rev-vdW-DF2 gives graphite (C) [P6₃/mmc, no. 194] (-1% isotropic strain within the (0001) plane) (remark: without LO-TO splitting) a highest zone-center phonon of 1625 cm⁻¹. Experiment gives unstrained C (P63/mmc) a highest zone-centre phonon of 1338 cm⁻¹ (polycrystal, UV Raman).
PBEsol gives AsIn₄P₂Sb [P4̄m2, no. 115] (+1.5% isotropic strain within the (001) plane) (remark: without LO-TO splitting) a highest zone-center phonon of 294 cm⁻¹.
PBE predicts that Al₃AsSb₂ [P3m1, no. 156] (remark: without LO-TO splitting) has a highest zone-center phonon of 344 cm⁻¹.
r²SCAN gives B₆La [Pm3̄m, no. 221] (remark: without LO-TO splitting) a highest zone-center phonon of 1266 cm⁻¹. In the lab, it shows a highest zone-centre phonon of 1234 cm⁻¹ (powder, Raman scattering).